According to WC, tetrataenite (FeNi) (at 3 GPa) has a net magnetic moment of 1.54 μB per atom. Experimentally, Fe0.5Ni0.5 (alloy, Fm-3m) at ambient pressure has a saturation moment per atom of 1.56 μB (single crystal, 300 K, disordered, volume magnetization).
According to DFT (PBEsol), AuCuIn2O4 (C2/m) (-0.8% uniaxial strain along [100]) has a volume of 14.1 Å³ per atom.
At the DFT (PBEsol) level, AlB4N3P2 (Cm) shows a formation energy of -0.55 eV per atom.
At the SevenNet-0 (machine-learned potential) level, α-P2Zn3 shows a formation energy of -0.21 eV per atom. Measurements on it find a formation enthalpy of -165.3 kJ/mol (298 K).
At the DFT (PBEsol) level, Ge2IrPt3Si2 (Pm) (-1.5% biaxial strain in the (010) plane) shows a density of states within about 0.2 eV of the Fermi level of 0.237 states/eV per atom, an energy relative to the unstrained cell of 4.774 meV/atom and a mean in-plane stress, positive in tension of -3.434 GPa.
According to rev-vdW-DF2, Al2B4N3Sb3 (P3m1) has a density of states within about 0.4 eV of the Fermi level of 0.257 states/eV per atom.
At the r2SCAN meta-GGA level, Co2NiRh2CuAl6 (Pmm2) shows a density of states within about 0.4 eV of the Fermi level of 0.330 states/eV per atom.
At the DFT (PBE) level, HgCd7S6Se2 (Cm) shows a volume of 27.0 Å³ per atom.
At the r²SCAN+rVV10 level, AlInN3Y (P3m1) shows an elastic constant C13 of 98.83 GPa, an elastic constant C33 of 410.5 GPa, an elastic constant C44 of 100.3 GPa, a Poisson's ratio (Hill average) of 0.288, a longitudinal speed of sound in a polycrystal of 7.176 km/s and a transverse speed of sound in a polycrystal of 3.915 km/s.
According to MACE-MPA-0 (machine-learned potential), cubic pyrochlore Cd2Nb2O7 has a shear modulus (Hill average) of 73.05 GPa, a Young's modulus (Hill average) of 188.9 GPa, an elastic constant C11 of 245.5 GPa, an elastic constant C12 of 105.9 GPa, an elastic constant C44 of 75.27 GPa and a Poisson's ratio (Hill average) of 0.293.
At the MACE-MPA-0+D3(BJ) (machine-learned potential) level, HgZnTe2 (P-4m2) (remark: without LO-TO splitting) shows a highest zone-center phonon frequency of 167 cm⁻¹.
According to DFT-LDA, Ru2GeSi (Pmn21) (on the lattice of Ni2GeSi) has a density of states within about 0.2 eV of the Fermi level of 0.730 states/eV per atom.
At the DFT-LDA level, GeSe2Sn (Pmn21) shows a theoretical band gap of 0.43 eV.
According to PET-MAD-S 1.6 (machine-learned potential), 413 MAX phase AlN3Ti4 (+2% biaxial strain in the (0001) plane, other dimensions held) has an energy relative to the unstrained cell of 12.34 meV/atom and a mean in-plane stress, positive in tension of 8.442 GPa.
According to GW (G0W0 from PBE), marcasite-type As2Ru (Pnnm) (+0.75% uniaxial strain along [010]) has a theoretical band gap of 0.79 eV. Experiment gives unstrained As2Ru (Pnnm) a band gap of 0.69 eV (powder, temperature-dependent resistivity).
According to RPBE, Ge3SiSn2 (Imm2) (+1% biaxial strain in the (001) plane, other dimensions held) has a density of states within about 0.2 eV of the Fermi level of 0.047 states/eV per atom.